GdYO3 (P3m1, trigonal) | SevenNet-l3i5 (machine-learned potential) | V/N 14.2 Å^3/atom
Mg3Sb2As2P2 (P-42m, tetragonal), 2 + 2 superlattice | PBEsol | V/N 26.5 Å^3/atom
PdAs2 (C2/c) | MACE-MPA-0 (machine-learned potential) | V/N 20.4 Å^3/atom [experimental value: PdAs2 (Pa-3): volume 17.87 Å³/atom (diffraction)]
TmFe2Si2 (I4/mmm, tetragonal) | PBE | V/N 14.9 Å^3/atom
YOCl (P4/nmm) | LDA | V/N 15.8 Å^3/atom [experimental value: volume 16.75 Å³/atom (diffraction)]
NbN (I4_1md, tetragonal) | PBE | V/N 10.9 Å^3/atom [experimental value: NbN (Fm-3m): volume 10.57 Å³/atom (diffraction)]
BiFeO3 (R3c, rhombohedral) | SevenNet-0 (machine-learned potential) (remark: not the ground state) | V/N 12.9 Å^3/atom [experimental value: volume 12.40 Å³/atom (10 K, diffraction)]
Zn4TeSSe2 (P3m1), 1 + 1 superlattice | PET-MAD-S 1.6 (machine-learned potential) | V/N 23.4 Å^3/atom
IrPd (P4/mmm, tetragonal), 1 + 1 superlattice | PBEsol | V/N 14.2 Å^3/atom
HfVRe (Imma, orthorhombic) | PBEsol | V/N 16.2 Å^3/atom
In3AlAs2P2 (Amm2), 1 + 1 superlattice | PBE | V/N 26.4 Å^3/atom
ordered Al0.5Ga0.5As (P3m1, trigonal), 1 + 1 superlattice | PBEsol (remark: doubtful) | V/N 22.8 Å^3/atom
ordered Al0.5In0.5P0.5As0.5 (R3m, rhombohedral) | GFN1-xTB (tight binding) | V/N 23.7 Å^3/atom
ordered Sn0.5Ge0.5O2 (Cmmm, orthorhombic), 1 + 1 superlattice | rigid-ion Morse (force field) | V/N 10.6 Å^3/atom
α-Ta | PET-MAD-S 1.6 (machine-learned potential) | V/N 18.1 Å^3/atom [experimental value: volume 18.01 Å³/atom (diffraction)]
PtNiGe2 (Pmc2_1, orthorhombic) | PBE | V/N 15.3 Å^3/atom
ordered YTa0.5Nb0.5O4 (P-4m2, tetragonal), 2 + 2 superlattice | MACE-MPA-0 (machine-learned potential) | V/N 15.3 Å^3/atom
TaWN (R3m, rhombohedral), 1 + 1 superlattice | LDA | V/N 12.3 Å^3/atom
Ti2Sn (P6_3/mmc, hexagonal) | MACE-MPA-0 (machine-learned potential) | V/N 18.2 Å^3/atom [experimental value: volume 17.81 Å³/atom (diffraction)]
ordered Hf0.5Zr0.5Ge0.5Si0.5S (Pmm2, orthorhombic), 1 + 1 superlattice | PET-OMat-S (machine-learned potential) | V/N 17.3 Å^3/atom
Ti2NiCu (P4/nmm, tetragonal) | PET-OMat-S (machine-learned potential) | V/N 13.9 Å^3/atom
ordered Hf1.5Zr1.5CN (R-3, rhombohedral), 2 + 2 superlattice | PBE | V/N 14.8 Å^3/atom
SrGaSi (Pmna, orthorhombic), 2 + 2 superlattice | PBE | V/N 24.3 Å^3/atom
hcp Co (P6_3/mmc, hexagonal) | SevenNet-l3i5 (machine-learned potential) | V/N 10.8 Å^3/atom [experimental value: volume 11.08 Å³/atom (diffraction)]
ordered Ga0.5Al0.25In0.25As0.5Sb0.5 (Pm, monoclinic), 1 + 1 superlattice | PBEsol | V/N 26.9 Å^3/atom
Ga3PAsSb (Imm2, orthorhombic) | r²SCAN | V/N 23.8 Å^3/atom
Cu | EAM (force field) | V/N 11.8 Å^3/atom [experimental value: volume 11.50 Å³/atom (diffraction)]
ZrBr2Cl2 (P-1, triclinic), 1 + 1 superlattice | LDA | V/N 27.7 Å^3/atom
ordered SrZr0.5Ti0.5O3 (P4/mmm, tetragonal), 1 + 1 superlattice | SevenNet-0 (machine-learned potential) | V/N 13.6 Å^3/atom
ordered MgSe0.5S0.5 (P4/mmm, tetragonal), 1 + 1 superlattice | PET-OMAD-S (machine-learned potential) | V/N 18.8 Å^3/atom
LiScSeS (P3m1, trigonal), 4 + 4 superlattice | PBEsol | V/N 22.0 Å^3/atom
ordered Na0.5Li0.5Te0.5Se0.5 (P3m1, trigonal), 2 + 2 superlattice | PET-OMAD-S (machine-learned potential) | V/N 24.8 Å^3/atom